Q: What does PET-OMat-S (machine-learned potential) give for Ga₅InP₆ (space group P3m1)?
A: The shear modulus (Hill average) is 44.43 GPa, the Young's modulus (Hill average) is 110.5 GPa, the elastic constant C11 is 136.8 GPa, the elastic constant C12 is 42.14 GPa, the elastic constant C13 is 34.12 GPa and the elastic constant C33 is 152.8 GPa.

Q: What does DFT (PBEsol) give for YGaN2 (space group P3m1)?
A: The shear modulus (Hill average) is 37.21 GPa, the Young's modulus (Hill average) is 101.8 GPa, the elastic constant C11 is 187.0 GPa, the elastic constant C12 is 91.26 GPa and the elastic constant C13 is 106.1 GPa.

Task: estimate the DFT (PBEsol) result for rutile HfO2 (space group P42/mnm) (remark: doubtful).
Answer: shear modulus (Hill average) 103.0 GPa, Young's modulus (Hill average) 267.6 GPa and elastic constant C11 275.1 GPa
Experiment gives HfO2 (P21/c) a shear modulus of 109.2 GPa (powder, sonic resonance at room temperature). Experiment gives HfO2 (monoclinic, P21/c) a Young's modulus of 240 GPa (298 K).

Q: What does MACE-MPA-0+D3(BJ) (machine-learned potential) give for Ba2SrTi3O9 (space group Cm)?
A: The shear modulus (Hill average) is 68.12 GPa, the Young's modulus (Hill average) is 173.3 GPa, the Poisson's ratio (Hill average) is 0.272, the longitudinal speed of sound in a polycrystal is 6.212 km/s, the transverse speed of sound in a polycrystal is 3.475 km/s and the elastic Debye temperature is 492.9 K.